RuHfY4 (P4/mmm) | r²SCAN+rVV10 | average volume per atom 26.9 Å3/atom
CuAl2PS2 (I-4m2) | HSE06 (remark: doubtful: it includes the strain energy of another functional's geometry) | ΔEf -0.87 eV/atom
Y2Se3 (R-3m) | PET-OMat-S+D3(BJ) (machine-learned potential) | ΔEf -1.85 eV/atom
r-BN (R3m), -2% uniaxial strain along [11-20] | rev-vdW-DF2 | average volume per atom 8.7 Å3/atom [observed: unstrained BN (F-43m): volume 5.91 Å³/atom (diffraction)]
2H-PbI2 (P-3m1) | rev-vdW-DF2 | lowest zone-center optical phonon frequency (negative if imaginary) 60.47 cm⁻¹ | lattice thermal conductivity at 300 K, averaged over x, y and z 0.856 W/m·K | κL perpendicular to c at 300 K 1.047 W/m·K | phonon thermal conductivity along the c-axis at 300 K 0.476 W/m·K | average κL at 300 K (isotopically pure) 0.856 W/m·K
IrAg2CuAl4 (P3m1) | PET-MAD-S 1.6 (machine-learned potential) | stiffness matrix element C44 27.01 GPa | Poisson's ratio (Hill) 0.344 | longitudinal acoustic velocity (polycrystalline average) 4.851 km/s | polycrystalline shear wave velocity 2.363 km/s | Debye temperature ΘD from the average sound velocity 315.7 K
Mo3Co (Immm), uniaxially strained by +1% along [001] | EAM (force field) (remark: without LO-TO splitting) | highest-frequency Γ mode without LO–TO splitting 264 cm⁻¹
Cd2TlPd6Pt3 (C2/m) | HSE12s | average volume per atom 16.1 Å3/atom